DFT results

Task: estimate the LDA result for As₃Ba (C2/m, monoclinic) (biaxially strained by +1.6% in the (001) plane, cell otherwise fixed).
Answer: density of states within about 0.2 eV of the Fermi energy 0.119 states/eV per atom

Q: What does r2SCAN give for Ca3WO6 (P21/c) (-1.2% biaxial strain in the (100) plane)?
A: The atomic volume is 13 Å3/atom.
As measured, unstrained Ca3WO6 (P21/c) has a volume of 12.91 Å³/atom (diffraction).

Task: estimate the MGGAC result for K₃NbS₄ (I-43m, cubic).
Answer: effective mass of electrons 1.16 mₑ

Q: What does LDA give for AuNaORb₂ (P4/mmm, tetragonal)?
A: The atomic volume is 26 Å3/atom.

Task: estimate the PBEsol result for Ba₂OP₂Sr₂ (I4/mmm, tetragonal).
Answer: atomic volume 28 Å3/atom

Q: What does r2SCAN give for scandium tantalate (C2/c, monoclinic) (-3.6% biaxial strain parallel to (001))?
A: The energy difference ΔE with respect to the unstrained lattice is 25.91 meV/atom and the ⟨σ∥⟩ (tension positive) is -11.05 GPa.

Task: estimate the TM result for AsB₄P₂Sb (P-4m2, tetragonal) ([001] axis strained uniaxially by -1.5%).
Answer: energy difference ΔE with respect to the unstrained lattice 2.377 meV/atom and tension-positive uniaxial stress -3.710 GPa

Q: What does HSE06 give for TlNaAg2Se2 (P-3m1)?
A: The atomic volume is 25 Å3/atom.

Q: What does HSE06 give for vanadium diboride (R-3m, rhombohedral) ([0001] axis strained uniaxially by -1.6%)?
A: The lowest zone-centre optic mode frequency (negative when imaginary) is 301.8 cm⁻¹.

Task: estimate the r2SCAN result for LiPbRhZr (F-43m, cubic).
Answer: effective mass of electrons 2.41 mₑ

Q: What does r2SCAN give for chalcopyrite zinc silicon nitride (at 10 GPa)?
A: The atomic volume is 10 Å3/atom.

Task: estimate the r2SCAN result for fergusonite lutetium niobate ([100] axis strained uniaxially by +0.8%).
Answer: calculated min. direct gap 4.189 eV

Task: estimate the HISS result for CoMn₃ (Pm-3m, cubic) (remark: doubtful).
Answer: calculated band gap Eg 0.0 eV

Q: What does r2SCAN give for Ag₅MgSr (I-4m2, tetragonal) ([001] axis strained uniaxially by +1.5%)?
A: The lowest zone-centre optic mode frequency (negative when imaginary) is 63.39 cm⁻¹.

Task: estimate the PBEsol result for Ca₂Cl₆InK (R3, rhombohedral).
Answer: formation energy -2.0 eV/atom

Task: estimate the MACE-MPA-0 (machine-learned potential) result for Ag₃Au (I4/mmm, tetragonal) (-3% biaxial strain parallel to (001)) (remark: without LO-TO splitting).
Answer: ω_max(Γ) 144 cm⁻¹

Task: estimate the EAM (force field) result for Au₄Ni₃Pt (R-3m, rhombohedral).
Answer: G_Hill 41.63 GPa, Hill-averaged Young's modulus 115.2 GPa, c11 235.6 GPa, c12 137.9 GPa, c13 126.0 GPa and c33 235.0 GPa

Q: What does HSE06 give for RuNiMgGa (F-43m) (on the lattice of RuNiZnGa)?
A: The density of states within about 0.2 eV of the Fermi energy is 0.272 states/eV per atom, the spin polarization near the Fermi level is -7.63 % and the maximum local spin moment is 0.155 Bohr magnetons.

Task: estimate the r2SCAN result for Mg2CdSc6In3 (C2/m) (+2.4% biaxial strain in the (100) plane, other dimensions held).
Answer: density of states within about 0.4 eV of the Fermi energy 0.831 states/eV per atom, energy difference ΔE with respect to the unstrained lattice 12.14 meV/atom and ⟨σ∥⟩ (tension positive) 3.383 GPa

Task: estimate the LDA result for Al4PAs3 (P-4m2).
Answer: directionally averaged hole effective mass (harmonic mean) 0.254 mₑ

Q: What does PBEsol+D3(BJ)-ATM give for potassium hexafluorotantalate (Fm-3m, cubic) (in the unit cell of RbTaF₆)?
A: The calculated min. direct gap is 6.615 eV.

Task: estimate the PET-MAD-S 1.6+D3(BJ) (machine-learned potential) result for Ag₄Cl₅Na (I4/mmm, tetragonal) (uniaxial [001] strain of +1.5%, laterally clamped) (remark: without LO-TO splitting).
Answer: ω_max(Γ) 201 cm⁻¹

Task: estimate the PBEsol result for MgTiZn (P4/nmm) (remark: without LO-TO splitting).
Answer: ω_max(Γ) 270 cm⁻¹

Task: estimate the HISS result for C₄Ge₃Ti (P3m1, trigonal) (in the unit cell of TiSi₃C₄).
Answer: calculated min. direct gap 2.697 eV

Q: What does LDA give for Al₂HfTa (P4/mmm, tetragonal) (remark: doubtful)?
A: The avg. Fermi velocity vF is 5.165 10⁵ m/s.

Task: estimate the PBEsol result for Ba4NiZn (P4/mmm).
Answer: c33 25.74 GPa, c44 6.51 GPa, Poisson's ratio from the Hill-averaged bulk and shear moduli 0.267, longitudinal sound velocity vl (polycrystalline) 2.440 km s⁻¹, polycrystalline transverse sound velocity 1.377 km s⁻¹ and θD from the mean sound velocity 136.9 K

Q: What does vdW-DF2 give for Cd2SeS (P-4m2)?
A: The ΔH_mix relative to CdS (F-43m) and CdSe (F-43m) is 6.526 meV/atom.

Task: estimate the r²SCAN+D3(BJ) result for O (P42/mnm).
Answer: maximum local spin moment 0.659 Bohr magnetons

Q: What does PBEsol give for GaNi₂Y₂ (Immm, orthorhombic) (+1.5% biaxial strain parallel to (001))?
A: The atomic volume is 18 Å3/atom.

Task: estimate the r2SCAN result for Al₂CoRu (Cmmm, orthorhombic).
Answer: electron-phonon coupling constant λ 0.173 and 300 K electron mean free path 21.91 nm

Q: What does HSE06 give for Li2BaSnO4 (I-42m)?
A: The calculated band gap Eg is 4.4 eV.

Task: estimate the PET-OMat-S (machine-learned potential) result for MgHfZn6 (P4/mmm).
Answer: c44 52.98 GPa, Poisson's ratio from the Hill-averaged bulk and shear moduli 0.264, longitudinal sound velocity vl (polycrystalline) 4.192 km s⁻¹, polycrystalline transverse sound velocity 2.375 km s⁻¹ and θD from the mean sound velocity 309.2 K